Calculated properties

When beryllium (Be) (space group No. 194) is calculated with DFT-PBEsol, the cell volume per atom is 7.9 Å^3/atom. Experiment gives it a volume of 8.11 Å³/atom (diffraction).
When In2Ga4As5P (space group Cm) is calculated with DFT (r2SCAN), the cell volume per atom is 24.1 Å^3/atom.
When Mo2S3Se (space group C2/m) is calculated with PBE+D3(BJ), the cell volume per atom is 17.9 Å^3/atom.
When InScSi2O7 (space group No. 5) is calculated with DFT (r2SCAN), the cell volume per atom is 11.8 Å^3/atom.
When ordered In1.5Al0.5O3 (space group No. 146) is calculated with DFT-PBEsol, the cell volume per atom is 11.6 Å^3/atom.
When tetradymite (Bi2Te2S) (space group No. 166) is calculated with r2SCAN+D3(BJ), the cell volume per atom is 31.8 Å^3/atom. Measurements on it find a volume of 32.48 Å³/atom (diffraction).
When molybdenum diboride (MoB2) (space group No. 194) is calculated with DFT-PBEsol, the cell volume per atom is 9.4 Å^3/atom. In experiments on MoB2 (P6/mmm), the volume is 8.27 Å³/atom (diffraction).
When 2H-silicon carbide (space group No. 186) is calculated with SevenNet-l3i5 (machine-learned potential), the cell volume per atom is 10.5 Å^3/atom. Experimentally, it has a volume of 10.34 Å³/atom (diffraction).
When ordered GeTe0.5S0.5 (space group No. 123) is calculated with PET-MAD-S 1.6 (machine-learned potential), the cell volume per atom is 23.6 Å^3/atom.
We ran WC on Au3Pd5 (space group No. 139) and found that its cell volume per atom is 15.6 Å^3/atom.
When LiCd (space group P4/mmm) is calculated with DFT (LDA), the cell volume per atom is 16.3 Å^3/atom.
We ran DFT (LDA) on ordered Cd0.75Hg0.25Se0.25Te0.75 (space group No. 160) and found that its cell volume per atom is 31.8 Å^3/atom.
When NiPt2Pd3Si2Ge (space group No. 6) is calculated with DFT-PBEsol, the cell volume per atom is 13.8 Å^3/atom.
When AlWAs (space group No. 107) is calculated with DFT-PBEsol, the cell volume per atom is 14.9 Å^3/atom.
We ran SevenNet-0 (machine-learned potential) on W2Mo4C3Si3 (space group No. 150) and found that its cell volume per atom is 12.9 Å^3/atom.
When Al5ScN6 (space group No. 12) is calculated with SevenNet-0+D3(BJ) (machine-learned potential), the cell volume per atom is 8.7 Å^3/atom.